Crystal	Space group	experimental value	Functional	Remark	Result
L12 TaRh3	Pm-3m	volume = 14.38 Å³/atom (diffraction)	RPBE	-	volume 15.0 Å³/atom
rutile-type MnF$_2$	-	ordered moment = 5.04 μB (for Mn, the spin part alone, by magnetic x-ray diffraction)	PBE0	-	spin moment of Mn 4.27 μB
CdCl2-type NiI$_2$	#166	band gap = 1.7 eV (charge-transfer gap)	HSE06	-	calculated band gap 2.45 eV
ZnSnSb$_2$	#122	band gap = 0.4 eV (chalcopyrite, 298 K)	PBEsol	-	calculated band gap 0.00 eV
delta′-LiAl$_3$	-	-	HSE06	-	energy of formation -0.11 eV/atom
KAg2SbS4	I-42m	volume = 25.01 Å³/atom (diffraction)	RPBE	-	volume 28.4 Å³/atom
KAsSe2	Cc	-	HSE06	-	lattice constant a 7.871 Å; lattice constant b 11.233 Å; lattice constant c 12.705 Å; cell angle β 107.35 degrees
B1 LiCl	-	volume = 17.00 Å³/atom (diffraction)	HSE06	-	volume 16.8 Å³/atom
Nb3Se5Cl7	P21/m	volume = 24.81 Å³/atom (diffraction)	PBE0	it relaxed far from the starting structure	volume 31.2 Å³/atom
EuF$_3$	#62	-	RPBE	it relaxed far from the starting structure	spin moment of Eu 5.89 μB
BaCoF$_4$	#36	volume = 15.02 Å³/atom (diffraction)	HSEsol	-	volume 14.6 Å³/atom
CeAl$_2$	#227	volume = 21.74 Å³/atom (diffraction)	RPBE	-	volume 21.5 Å³/atom